First-principles data

When H8N2ClF (space group F-43m) (at p = 7.5 GPa) is calculated with hybrid DFT (HSE06), the calculated band gap is 8.14 eV.
When HfTaTeSSe2 (space group Pm) is calculated with HSE12, the calculated band gap is 0.00 eV.
We ran hybrid DFT (HSE06) on CdHg2Te3 (space group P-3m1) and found that its calculated band gap is 0.00 eV.
We ran TPSS on ZrNbPt2Pd4 (space group P4/mmm) and found that its calculated band gap is 0.00 eV.
We ran hybrid DFT (HSE06) on Ru2Te (space group P63/mmc) and found that its calculated band gap is 0.00 eV.
We ran TM on Sr2LuFeO6 (space group Fm-3m) (remark: not the ground state) and found that its calculated band gap is 0.33 eV.
We ran rMS-RPBEl on inverse perovskite Sr3GeO (space group Pnma) (ε_[010] = +1.2%, uniaxial) and found that its calculated band gap is 0.51 eV.
We ran hybrid DFT (HSE06) on Au3Ag4 (space group I4/mmm) and found that its calculated band gap is 0.00 eV.
When IrAsF6 (space group R-3) is calculated with hybrid DFT (HSE06), the calculated band gap is 3.29 eV.
When monostrontium ruthenate (space group P21/m) is calculated with HSEsol, the calculated band gap is 1.53 eV. In experiments on SrRuO3 (Pnma), the band gap is 0 eV (a metal, no gap).
When delta-vanadium(III) nitride (at p = 8 GPa) is calculated with hybrid DFT (HSE06), the calculated band gap is 0.00 eV. Experiment gives VN (NaCl type, Fm-3m) at ambient pressure a band gap of 0 eV (a metal, no gap).
When TaW2B4 (space group Immm) is calculated with EV93, the calculated band gap is 0.00 eV.
We ran AM05 on Na2ScCrSe4 (space group P2/m) (++− spin pattern) and found that its calculated band gap is 0.70 eV.
We ran GW (G₀W₀@r²SCAN) on C2N2 (space group Pbca) (-1% biaxial strain in the (001) plane) and found that its calculated band gap is 8.97 eV.
We ran hybrid DFT (HSE06) on MoAl5 (space group R32) and found that its calculated band gap is 0.00 eV.
When SnGe4Se3Te2 (space group I4mm) is calculated with HSEsol, the calculated band gap is 0.56 eV.